- CdZnSSe (space group P-6m2, no. 187): rev-vdW-DF2 formation energy per atom -0.37 eV atom⁻¹
- K2FeNb5O15 (space group Cmmm, no. 65): PBE+U formation energy per atom -2.76 eV atom⁻¹
- Ti3Ni3Ga2B (space group Amm2, no. 38): PET-OMat-S (machine-learned potential) formation energy per atom -0.34 eV atom⁻¹
- Sn2SiC (space group P-6m2, no. 187): rev-vdW-DF2 formation energy per atom 1.36 eV atom⁻¹
- Sr2TiSnO6 (space group P4/mmm, no. 123): LAK (remark: doubtful: it includes the strain energy of another functional's geometry) formation energy per atom -3.02 eV atom⁻¹
- L10 NiFe (space group P4/mmm), started as Cmmm: DFT-PBE formation energy per atom -0.07 eV atom⁻¹
- CuPt-ordered In2AsSb: DFT (LDA) formation energy per atom -0.14 eV atom⁻¹
- YTaO4 (space group Cmmm, no. 65): DFT-PBE (remark: doubtful: it includes the strain energy of another functional's geometry) formation energy per atom -3.13 eV atom⁻¹; vs experiment: YTaO4 (M' monoclinic, P2/c): formation enthalpy -2067 kJ/mol, or -3.571 eV/atom (powder, 298 K, oxide melt solution calorimetry with literature oxide enthalpies)
- Pb2HfTiO6 (space group Amm2, no. 38): SevenNet-0 (machine-learned potential) formation energy per atom -2.47 eV atom⁻¹
- ZrSi2N4 (space group Pm, no. 6): MACE-MPA-0 (machine-learned potential) formation energy per atom -1.00 eV atom⁻¹
- CdZnSn4O10 (space group Amm2): DFT-PBEsol formation energy per atom -1.58 eV atom⁻¹
- BiSbS3 (space group R3m): PBE+D3(BJ) formation energy per atom -0.40 eV atom⁻¹